Formula & Space group & Case & experimental value & Theory & Volume [Å³ per atom] \\
\hline
Ge2Si & P3m1, No. 156 & - & - & r2SCAN & 21.8 \\
Li3Tl & Fm-3m, No. 225 & -0.5% biaxial strain in the (111) plane & unstrained Li3Tl (Fm-3m): volume 18.55 Å³/atom (diffraction) & SCAN & 17.6 \\